Calculations on InBP₂ [P-3m1, no. 164] with r2SCAN+rVV10 yield a volume of 16.9 Å³ per atom. With optB88-vdW, we obtain for LaIrSi₃ [I4mm, no. 107] (-1% biaxial strain parallel to (001)) a volume of 18.4 Å³ per atom. Experiment gives unstrained LaIrSi3 (I4mm) a volume of 17.99 Å³/atom (diffraction). With GGA-PBEsol, we obtain for TaNbCN [Pm, no. 6] (-3% [100] uniaxial strain) a volume of 13.2 Å³ per atom. Calculations on Y₂ScAlN₄ [P2/m, no. 10] (under an applied pressure of 4 GPa) with SevenNet-l3i5 (machine-learned potential) yield a volume of 12.2 Å³ per atom. With LDA, we obtain for K3Sb [Fm-3m] (at 2 GPa) a volume of 30.8 Å³ per atom. When K3Sb (P63/mmc) at ambient pressure is measured, the volume is 42.02 Å³/atom (diffraction). Calculations on Na2ScBiSb [P4/nmm] (+2.4% biaxial strain in the (001) plane) with PET-OMat-S (machine-learned potential) yield a volume of 32.6 Å³ per atom. Calculations on wurtzite gallium(III) arsenide [P6₃mc, no. 186] (-1.2% biaxial strain parallel to (0001)) with PET-OMat-S+D3(BJ) (machine-learned potential) yield a volume of 22.5 Å³ per atom. As measured, unstrained GaAs (F-43m) has a volume of 22.59 Å³/atom (diffraction). Calculations on SnSi₃Ge₄ [R3m, no. 160] (-0.75% biaxial strain parallel to (0001)) with GFN1-xTB (tight binding) yield a volume of 24.0 Å³ per atom. With GGA-PBE, we obtain for Ba₂RuTaO₆ [Fm-3m, no. 225] a volume of 13.7 Å³ per atom. With revPBE, we obtain for LiMnPO₄ (LMP) [I-4, no. 82] a volume of 13.3 Å³ per atom. Experiment gives LiMnPO4 (Pnma) a volume of 10.81 Å³/atom (diffraction). Calculations on GaAlNAs [Pmm2, no. 25] (+0.75% [100] uniaxial strain) with LDA yield a volume of 15.7 Å³ per atom. With GGA-PBEsol, we obtain for CuCrTe₂ [P-3m1, no. 164] a volume of 20.6 Å³ per atom. Calculations on TaNbO₅ [Pm, no. 6] with optB88-vdW yield a volume of 14.2 Å³ per atom. Calculations on YInSnMoS₈ [I-4m2, no. 119] with PET-MAD-S 1.6 (machine-learned potential) yield a volume of 25.3 Å³ per atom. Calculations on KMgLaH6 [P3m1] with MACE-MPA-0 (machine-learned potential) yield a volume of 11.7 Å³ per atom. With GGA-PBE, we obtain for Cs₂TeBr₃I₃ [R3m, no. 160] a volume of 45.2 Å³ per atom.